DFT results

PBE run on RbAgGeF6 (space group P3m1), -0.8% uniaxial strain along [0001] finished: volume = 17 Å³/atom
PBE+D3(BJ) run on SeTeZn2 (space group R3m, rhombohedral) finished: volume = 25 Å³/atom
vdW-DF-cx run on yttrium indium oxide (space group R32, rhombohedral) finished: volume = 14 Å³/atom [lab value: YInO3 (P63cm): volume 13.86 Å³/atom (diffraction)]
PBE run on MoN3W2 (space group Amm2, orthorhombic) finished: volume = 10 Å³/atom